Formula & Space group & System & Functional & Result & observed \\
\hline
cuprous chromite (CuCrO$_2$) & R$\bar{3}$m & - & r2SCAN+U & spin moment of Cr 2.44 μB & ordered moment = 2.8 μB (single crystal, for Cr, 5 K, neutron diffraction) \\
orthorhombic barium bromide & - & structure from r2SCAN with the rVV10 vdW correction & HISS & calculated band gap 5.8 eV & - \\